Within r2SCAN, HfW (Cmmm, No. 65) is found to have a mean atomic volume of 18.2 Å³ per atom. Sn5Si3 (P-43m) was studied in PET-OMat-S (machine-learned potential), where its mean atomic volume equals 30.0 Å³ per atom. FeNiB2 (Amm2, No. 38) (+1% (001) biaxial strain) was studied in PET-OMat-S (machine-learned potential), where its mean atomic volume equals 8.0 Å³ per atom. Within PET-OMat-S (machine-learned potential), ThGeSe (I4/mmm, No. 139) (+1.2% uniaxial strain parallel to [100]) is found to have a mean atomic volume of 24.5 Å³ per atom. Hf4PtZn (C2/m) was studied in PBEsol, where its mean atomic volume equals 19.0 Å³ per atom. Within MACE-MPA-0 (machine-learned potential), K3PCl6 (Fm-3m, No. 225) is found to have a mean atomic volume of 31.2 Å³ per atom. Within Stillinger-Weber (force field), CdZn4S4Se (R3m, No. 160) is found to have a mean atomic volume of 21.4 Å³ per atom. Within PET-MAD-S 1.6 (machine-learned potential), Cu3Ni (I4/mmm, No. 139) (-2% uniaxial strain parallel to [100]) is found to have a mean atomic volume of 11.1 Å³ per atom. Within rSCAN, cubic calcium fluoride is found to have a mean atomic volume of 13.2 Å³ per atom. When it is measured, the volume is 13.58 Å³/atom (diffraction). InGaScAs3 (I4mm) was studied in MACE-MPA-0 (machine-learned potential), where its mean atomic volume equals 22.6 Å³ per atom. Within PET-OMat-S (machine-learned potential), CdSbAlS4 (I-4, No. 82) (at 6 GPa) is found to have a mean atomic volume of 22.4 Å³ per atom. WGe2O6 (C222) was studied in PET-OMat-S (machine-learned potential), where its mean atomic volume equals 20.5 Å³ per atom.